First-principles data

r2SCAN run on HfNb4MoN6 (R3, rhombohedral) finished: lattice parameter a = 5.148 Å, cell length c = 16.76 Å
r2SCAN run on Ta3MoC2 (P3m1, trigonal) finished: lattice parameter a = 3.105 Å, cell length c = 9.705 Å
r2SCAN run on Mg2Ni3As (R-3m, rhombohedral) finished: lattice parameter a = 4.994 Å, cell length c = 11.19 Å
r2SCAN run on Pb8SSe6Te (Cmmm) finished: lattice parameter a = 8.762 Å, b-axis lattice constant = 24.81 Å, cell length c = 4.378 Å
r2SCAN run on Fe2Pt3Ni (P4/mmm) finished: lattice parameter a = 2.718 Å, cell length c = 11.08 Å, density = 15.32 g cm⁻³, mean distance to the closest neighbouring atom = 2.658 Å, smallest interatomic separation = 2.639 Å
PBEsol run on La3Pt2In3 (P-62m, hexagonal), Ca_La, 1 in 9 finished: lattice parameter a = 7.773 Å, cell length c = 3.876 Å, mean distance between the dopant and its 10 nearest neighbours = 3.224 Å, volume change per atom = -0.852 %
r2SCAN run on ordered Ge0.2Si0.8 (I-4m2, tetragonal), C_Ge, 1 in 10 finished: lattice parameter a = 3.843 Å, cell length c = 27.16 Å, mean distance between the dopant and its 4 nearest neighbours = 2.002 Å, volume change per atom = -2.710 %
r2SCAN run on Ta4Ti3C7 (R3m, rhombohedral) finished: lattice parameter a = 3.121 Å, cell length c = 53.38 Å
r2SCAN run on Sc3Ru2PdIn3 (P-62m, hexagonal) finished: lattice parameter a = 7.613 Å, cell length c = 3.388 Å, density = 7.692 g cm⁻³, mean distance to the closest neighbouring atom = 2.781 Å, smallest interatomic separation = 2.710 Å
r2SCAN run on NbMoSi2C4 (P3m1) finished: lattice parameter a = 3.162 Å, cell length c = 11.07 Å
r2SCAN run on Mg3Zn3S4Se2 (P3m1, trigonal) finished: lattice parameter a = 3.972 Å, cell length c = 19.52 Å
r2SCAN+rVV10 run on osmium tetrabromide (Cmmm, orthorhombic) finished: lattice parameter a = 8.385 Å, b-axis lattice constant = 8.791 Å, cell length c = 3.767 Å
r2SCAN run on Ag4Cu (P4/mmm, tetragonal) finished: lattice parameter a = 2.890 Å, cell length c = 19.31 Å
r2SCAN run on Y2ScRh3 (P4/mmm, tetragonal), Cd_Sc, 1 in 4 finished: lattice parameter a = 3.342 Å, cell length c = 10.07 Å, mean distance between the dopant and its 8 nearest neighbours = 2.872 Å, volume change per atom = -0.359 %
r2SCAN run on La9Al3N2 (P-3m1, trigonal) finished: lattice parameter a = 7.186 Å, cell length c = 8.824 Å
r2SCAN run on Heusler TiCu2Al, Mn_Ti, 1 in 8 finished: lattice parameter a = 5.976 Å, mean distance between the dopant and its 8 nearest neighbours = 2.577 Å, volume change per atom = -0.234 %
r2SCAN run on Ti3Sn (Pm-3m, cubic), Be_Sn, 1 in 8 finished: lattice parameter a = 4.125 Å, mean distance between the dopant and its 12 nearest neighbours = 2.822 Å, volume change per atom = -2.143 %
HSE06 run on H2MnOCl2 (Pnma, orthorhombic) finished: lattice parameter a = 9.069 Å, b-axis lattice constant = 3.733 Å, cell length c = 11.72 Å, density = 2.408 g cm⁻³, mean distance to the closest neighbouring atom = 1.648 Å, smallest interatomic separation = 0.968 Å; vs experiment: a = 9.034, b = 3.688, c = 11.539 Å (298 K, diffraction, on the paper's own axes)
r2SCAN run on Y2Sc3GaN6 (C2/m, monoclinic) finished: lattice parameter a = 14.22 Å, b-axis lattice constant = 3.267 Å, cell length c = 6.515 Å, β (conventional cell) = 103.6 degrees
r2SCAN run on NaLaNiWO6 (P21/m) finished: lattice parameter a = 5.516 Å, b-axis lattice constant = 5.488 Å, cell length c = 7.823 Å
r2SCAN run on HfCuSi2 (P4/nmm, tetragonal) finished: lattice parameter a = 3.663 Å, cell length c = 8.976 Å, density = 8.224 g cm⁻³, mean distance to the closest neighbouring atom = 2.523 Å, smallest interatomic separation = 2.388 Å; vs experiment: a = 3.732, c = 8.99 Å (AsCuSiZr type, X-ray diffraction)
r2SCAN run on PbN3Br (Pnma, orthorhombic) finished: lattice parameter a = 7.943 Å, b-axis lattice constant = 4.264 Å, cell length c = 11.27 Å
r2SCAN run on molybdenum (Im-3m, cubic), Na_Mo, 1 in 32 finished: lattice parameter a = 3.153 Å, mean distance between the dopant and its 8 nearest neighbours = 2.789 Å, volume change per atom = 0.207 %
r2SCAN run on Sr2ZrAlO6 (Fm-3m), Sn substituting for Zr, 1 in 4 finished: lattice parameter a = 7.915 Å, mean distance between the dopant and its 6 nearest neighbours = 2.039 Å, volume change per atom = -0.628 %